First-principles data

Compound, Symmetry, System, lab value, Method, Remark, Result
wolframite-type ScNbO4, P2/c, +3% biaxial strain in the (001) plane, -, r²SCAN+D3(BJ), -, static dielectric constant ε_0 25.3
B2 NiAl, Pm-3m, -, "band gap 0 eV (CsCl structure, metallic, no gap)", DFT-r2SCAN, -, computed E_g 0.00 eV
Zn2STe, "P3m1, #156", -, -, GAM, -, computed minimum direct band gap 0.504 eV
Li3PO4 (trilithium phosphate), "P-43m, #215", -, "Li3PO4 (Pnma): optical gap 8.16 eV (single crystal, 293 K, optical absorption edge at K = 100 cm-1)", B1WC, -, computed E_g 7.00 eV
KInO2, "P63/mmc, #194", -, -, r²SCAN+D4, -, volume 14.4 Å³/atom
Sr2CaO3, "P-3m1, #164", -, -, DFT-PBEsol, without LO-TO splitting, maximum zone-center phonon frequency (no LO-TO splitting) 467 cm-1
Ca2AlCoO5, "P1, #1", -, -, DFT-HSE06, not the ground state; doubtful: it includes the strain energy of another functional's geometry, "energy of mixing ΔE_mix (reference states: Ca2Al2O5 and Ca2Co2O5, both in space group Ima2) -4.717 meV/atom"
InGa3Te10, Cm, -, -, revPBE0, doubtful: it includes the strain energy of another functional's geometry, "energy of mixing ΔE_mix (reference states: In2Te5 and Ga2Te5, both in space group Cc) 5.355 meV/atom"
β-BaHfP2O8, -, -1.5% isotropic strain within the (0001) plane, -, HSE06+BSE, -, binding energy E_b of the lowest-energy direct exciton 1.060 eV; n_BSE(589 nm) 1.790
Mg5SSe4, Immm, -, -, r²SCAN+rVV10, -, hole conductivity effective mass (directional harmonic mean) 0.594 m0
In2Al3As2Sb3, "R3m, #160", -, -, SevenNet-0 (machine-learned potential), without LO-TO splitting, maximum zone-center phonon frequency (no LO-TO splitting) 301 cm-1
Mn4AlIn3, I4/mmm, -, -, DFT-r2SCAN, -, E_form -0.03 eV atom⁻¹
PSI, "P3m1, #156", -, -, rev-vdW-DF2, -, volume 24.5 Å³/atom
3R-tungsten disulphide, "R3m, #160", shear strain of +4.5% between the [1-100] and [11-20] directions, "unstrained WS2 (3R, R3m): smallest direct gap 2.06 eV (77 K, A exciton transition energy, exciton binding not added)", rev-vdW-DF2, -, computed minimum direct band gap 1.878 eV
LuSc2InGaN5, "Imm2, #44", -, -, DFT-HSE06, -, volume 11.6 Å³/atom
PtGe3Se4Te4, Cm, -, -, DFT (LDA), doubtful: it includes the strain energy of another functional's geometry, "energy of mixing ΔE_mix (reference states: PtSeTe and GeSeTe, both in space group P21/m) 3.268 meV/atom"
RbCdP, "P63/mmc, #194", with the lattice vectors of KCdP, -, PBEsol+D3(BJ), without LO-TO splitting, maximum zone-center phonon frequency (no LO-TO splitting) 303 cm-1
Sr4TeS3, Pm-3m, -, -, rSCAN, doubtful: it includes the strain energy of another functional's geometry, E_form -2.27 eV atom⁻¹
Zr3N2, "R-3m, #166", under uniaxial strain of -1.2% in the [1-100] direction, -, DFT-r2SCAN, -, "D(E) averaged from about 0.2 eV below to about 0.2 eV above E_F 0.407 states/eV per atom; ΔE vs. the undeformed cell 1.933 meV/atom; uniaxial stress (+ tensile, − compressive) -3.480 GPa"
CaNi2InZn2, P-3m1, -, -, DFT-PBEsol, -, computed E_g 0.00 eV
Sn6STe5, "P-3m1, #164", under 1 GPa, -, PET-OMat-S (machine-learned potential), without LO-TO splitting, maximum zone-center phonon frequency (no LO-TO splitting) 186 cm-1
CdHg2Te3, Cmc21, -, -, DFT-HSE06, -, volume 35.4 Å³/atom
MgTiN2, "R-3m, #166", under 4.5 GPa, -, MS-PBEl, -, volume 9.7 Å³/atom
Ca2BiSbO6, "R-3, #148", under 2 GPa, -, DFT-r2SCAN, -, length of lattice vector a 5.853 Å; unit-cell parameter c 14.02 Å; D_calc 6.070 g/cc; average nearest-neighbor distance ⟨d_NN⟩ 2.087 Å; mean Ca-site bond distance (CN = 6) 2.424 Å
Hf2SnC (hafnium tin carbide), "R3m, #160", -, -, DFT-r2SCAN, -, D(E) averaged from about 0.2 eV below to about 0.2 eV above E_F 0.323 states/eV per atom; average Fermi velocity 6.869 10⁵ m/s
Li2Te (lithium telluride), "P63/mmc, #194", -, -, DFT-HSE06, -, computed E_g 2.80 eV
PrCo2B2, "I4/mmm, #139", -, saturation moment per atom 0.334 μB, PBEsol+U, -, magnetic moment 0.42 Bohr magnetons per atom
Cs2Bi2O5, "P1, #1", under uniaxial strain of -0.75% in the [100] direction, -, evGW0@r²SCAN, -, computed E_g 3.22 eV
Ra2Cu4AsP3, "Amm2, #38", -, -, DFT-r2SCAN, -, volume 20.7 Å³/atom
CaMg3Sb2N6, "P1, #1", -, -, DFT (LDA), doubtful, hole conductivity effective mass (directional harmonic mean) 3.362 m0
MgPb2S2Se, I4/mmm, -, -, DFT (LDA), -, E_form -0.83 eV atom⁻¹
Ta6Te3S, Amm2, -1% uniaxial strain along [010], -, vdW-DF, -, D(E) averaged from about 0.2 eV below to about 0.2 eV above E_F 0.587 states/eV per atom